Crystal & Symmetry & Case & Functional & Remark & Result & experimental value \\
\hline
chalcostibite copper antimony disulfide & - & - & r2SCAN meta-GGA & - & calculated direct band gap 1.010 eV & smallest direct gap 1.6 eV (300 K, optical absorption) \\
LaMn$_2$O$_7$Sr$_2$ & I4mm, tetragonal & alternating spin-up and spin-down (110) planes & DFT (PBEsol) & - & volume per atom 12.1 Å³/atom & - \\
HfK$_2$Li$_2$S$_4$ & C2/m, monoclinic & - & HSE06 hybrid DFT & - & minimum distance from S to its nearest neighbors 2.340 Å; maximum first-shell S–neighbour separation r$_{max}$ 2.605 Å & - \\
Cu$_2$Ga$_2$STe$_3$ & P1, triclinic & ordering with P1 symmetry, 50% of pairs unlike & MACE-MPA-0 (machine-learned potential) & - & volume per atom 25.9 Å³/atom & - \\
Sb4S3 & R-3m & +2% biaxial strain in the (0001) plane, other dimensions held & BEEF-vdW & - & strain energy E$_s$ 6.761 meV/atom; mean biaxial stress (tension positive) 1.859 GPa & - \\
potassium hexachlorocadmate (K$_4$CdCl$_6$) & R$\bar{3}$c, rhombohedral & ε$_{biax}$ = +3% in the (0001) plane & GW (G₀W₀@r2SCAN) & - & calculated direct band gap 6.946 eV & - \\
SSb$_5$Y$_6$ & C2/m, monoclinic & - & r2SCAN meta-GGA & - & density 5.702 g/cc; mean NN distance 3.009 Å; lattice parameter a 7.488 Å; b-axis length 12.95 Å; c 7.483 Å; conventional unit cell angle β 109.5 deg & - \\
C$_{18}$H$_{10}$Cl$_2$O$_2$S$_2$ & P$\bar{1}$, triclinic & pressure: 4 GPa & r2SCAN+D3(BJ) & - & volume per atom 9.3 Å³/atom & C18H10Cl2O2S2 (P-1) at ambient pressure: volume 11.20 Å³/atom (130 K, diffraction) \\
C$_4$Hf$_2$NbSc & P2/m, monoclinic & - & PET-OMAD-S (machine-learned potential) & without LO-TO splitting & top zone-centre optical mode 676 1/cm & - \\
LuRuZn$_4$ & F$\bar{4}$3m, cubic & - & HSE06 hybrid DFT & without LO-TO splitting & top zone-centre optical mode 314 1/cm & - \\
Cl$_2$F$_3$ISi & Cmce, orthorhombic & pressure: 0.5 GPa & rVV10 & - & average electron effective mass 1.27 m₀ & - \\
C$_6$Mo$_2$Si$_3$Ti & P3m1, trigonal & - & r2SCAN meta-GGA & - & E$_f$ 0.04 eV per atom & - \\